Within optB88-vdW, Hf3ReS8 in P-6m2 is found to have a mean atomic volume of 21.1 Å^3/atom. Hf3Ni2Si3 in Cmcm, no. 63 (-1% (001) biaxial strain) was studied in PBE, where its near-Fermi-level density of states (DOS, window half-width ≈ 0.4 eV) equals 0.495 states/eV per atom, its energy difference ΔE with respect to the unstrained lattice equals 3.551 meV atom⁻¹ and its average in-plane normal stress (+ tensile, − compressive) equals -3.465 GPa. Within PBE, CoNiGe in P3m1 is found to have a near-Fermi-level density of states (DOS, window half-width ≈ 0.2 eV) of 0.765 states/eV per atom, a spin polarization around the Fermi energy of -16.09 %, a maximum local spin moment of 0.557 μB, a direction-averaged Drude plasma frequency of 3.919 eV, a bare in-plane plasma frequency ωp,ab of 4.380 eV and a Drude plasma frequency for light polarized along c of 2.776 eV. Within MACE-MPA-0+D3(BJ) (machine-learned potential), hexagonal Li3P (+1% (11-20) biaxial strain) is found to have a mean atomic volume of 13.8 Å^3/atom. When unstrained Li3P (P63/mmc) is measured, the volume is 14.63 Å³/atom (167 K, diffraction). LuS in F-43m, no. 216 was studied in WC, where its near-Fermi-level density of states (DOS, window half-width ≈ 0.2 eV) equals 0.507 states/eV per atom and its mean carrier speed at the Fermi energy equals 5.888 10⁵ m/s. Within r²SCAN+D3(BJ), B1 CGe is found to have a near-Fermi-level density of states (DOS, window half-width ≈ 0.2 eV) of 0.387 states/eV per atom, a mean carrier speed at the Fermi energy of 7.119 10⁵ m/s and an E − E(Imm2) of 406.6 meV atom⁻¹. Within PBEsol+D3(BJ), Li4N2Sr in I41/amd, no. 141 (-1.5% (001) biaxial strain) (remark: doubtful) is found to have a mh* (harmonic average over directions) of 3.863 m0. Within PBEsol, Cs4S5V2 in Cm, no. 8 (remark: doubtful) is found to have a near-Fermi-level density of states (DOS, window half-width ≈ 0.4 eV) of 0.366 states/eV per atom and a spin polarization around the Fermi energy of 92.71 %. rock-salt CHf (sheared by +3.38% between the [001] and [110] axes) was studied in r2SCAN, where its near-Fermi-level density of states (DOS, window half-width ≈ 0.2 eV) equals 0.124 states/eV per atom, its energy difference ΔE with respect to the unstrained lattice equals 8.547 meV atom⁻¹ and its shear stress τ equals 6.485 GPa. In3PSb2 in Imm2, no. 44 (+0.75% uniaxial strain parallel to [100]) was studied in revPBE+D3, where its energy difference ΔE with respect to the unstrained lattice equals 0.345 meV atom⁻¹ and its uniaxial stress (tension positive) equals 0.444 GPa. ordered In0.25Al0.75 in Cmmm, no. 65 was studied in PBEsol, where its unit-cell parameter a equals 5.991 Å, its unit-cell edge length b equals 8.073 Å, its unit cell dimension c equals 3.092 Å, its density ρ equals 4.347 g/cm3 and its mean nearest-neighbour distance equals 2.951 Å. ordered MoTaS3.5Se0.5 in P3m1, no. 156 (at the lattice parameters of Mo2V2S7Se) was studied in PBE+D3(BJ), where its calculated band gap Eg equals 0.00 eV. defect chalcopyrite CdGa2S4 in I-4, no. 82 was studied in SCAN, where its calculated minimum direct band gap equals 2.685 eV. Measurements on CdGa2S4 (I-4) find a smallest direct gap of 3.44 eV (direct, optical absorption). Within WC, N2NbTi in P4/mmm, no. 123 (remark: doubtful: it includes the strain energy of another functional's geometry) is found to have an E − E(Pmm2) of -107.7 meV atom⁻¹. MnO6PtSr3 in R-3c, no. 167 was studied in PBE+U, where its calculated gap between occupied and unoccupied bands at the sampled k-points (may overestimate the band gap, reported as 0 below 0.1 eV) equals 2.27 eV. Within PBEsol, ordered SnS0.75Se0.25 in Cmmm, no. 65 (+0.75% (001) biaxial strain) is found to have an energy difference ΔE with respect to the unstrained lattice of 0.878 meV atom⁻¹ and an average in-plane normal stress (+ tensile, − compressive) of 0.805 GPa.